Calculated properties

* 3C-SiC (F-43m, cubic), +1.5% (111) biaxial strain: MEAM (force field) V/N 11 Å3/atom; vs measured: unstrained SiC (F-43m): volume 10.35 Å³/atom (diffraction)
* Al3Pd2Fe (P-3m1, trigonal): DFT (r2SCAN) (remark: not the ground state) volumetric mass density 7.119 g/cc, average nearest-neighbor distance 2.569 Å, unit-cell parameter a 4.253 Å, lattice parameter c 5.207 Å, mean separation ⟨d⟩ between iron and its 8 closest neighbors 2.589 Å, mean separation ⟨d⟩ between palladium and its 8 closest neighbors 2.612 Å